At the r²SCAN+rVV10 level, Mg4NiGeH4 (P-42m) shows a cell volume per atom of 13 Å³/atom.
At the r²SCAN+rVV10 level, Cs3Tl5 (R3m) shows a cell volume per atom of 40 Å³/atom.
At the r2SCAN meta-GGA level, TiMoRe2 (Fm-3m) shows a cell volume per atom of 15 Å³/atom.
According to r²SCAN+rVV10, HfOS (P2_13) has a cell volume per atom of 15 Å³/atom.
At the HSE06 hybrid DFT level, Hg2MoTe2O8 (C2/c) shows a cell volume per atom of 25 Å³/atom.
According to r2SCAN meta-GGA, HfTiRu2 (Fm-3m) has a cell volume per atom of 16 Å³/atom.
At the r2SCAN meta-GGA level, LiCaAlH6 (P312) shows a cell volume per atom of 10 Å³/atom.
At the r2SCAN meta-GGA level, ThTl3 (Pm-3m) shows a cell volume per atom of 28 Å³/atom.
According to r²SCAN+rVV10, TlMgF3 (Pm-3m) has a cell volume per atom of 13 Å³/atom.
According to r2SCAN meta-GGA, KAcSnS4 (P2_1) has a cell volume per atom of 30 Å³/atom.
At the HSE06+D3 level, HfI2Cl2 (P2/c) shows a cell volume per atom of 33 Å³/atom.
At the r²SCAN+rVV10 level, Li2CeCl6 (P-31m) shows a cell volume per atom of 24 Å³/atom.
According to r2SCAN meta-GGA, AcPaPt2P2 (P-3m1) has a cell volume per atom of 21 Å³/atom.
According to r2SCAN meta-GGA, VCrH2 (P2/m) has a cell volume per atom of 8 Å³/atom.
According to r2SCAN meta-GGA, K4Nb3SbO12 (R-3m) has a cell volume per atom of 13 Å³/atom.
At the r2SCAN meta-GGA level, TaBeB (Pmmm) shows a cell volume per atom of 10 Å³/atom.
At the r2SCAN meta-GGA level, Na4MgGe (P4/nmm) shows a cell volume per atom of 31 Å³/atom.
Measurements on AgO (C2/c) find a volume of 13.33 Å³/atom (diffraction). According to r2SCAN meta-GGA, AgO (P6_222) has a cell volume per atom of 13 Å³/atom.
Experiment gives V2O5 (Pmmn) a volume of 12.65 Å³/atom (diffraction). At the r²SCAN+rVV10 level, β-V2O5 (P2_1/m) shows a cell volume per atom of 11 Å³/atom.
At the r2SCAN meta-GGA level, GaSn8Ge (I-4) shows a cell volume per atom of 26 Å³/atom.
In the lab, Li2CN2 (I4/mmm) shows a volume of 11.78 Å³/atom (diffraction). According to r²SCAN+D4, Li2CN2 (I4/mmm) has a cell volume per atom of 12 Å³/atom.
According to r2SCAN meta-GGA, La2Al (I4/mcm) has a cell volume per atom of 30 Å³/atom.
At the r2SCAN meta-GGA level, AuAlSe2 (I-42d) shows a cell volume per atom of 24 Å³/atom.
According to r2SCAN meta-GGA, VRuP (Pnma) has a cell volume per atom of 13 Å³/atom.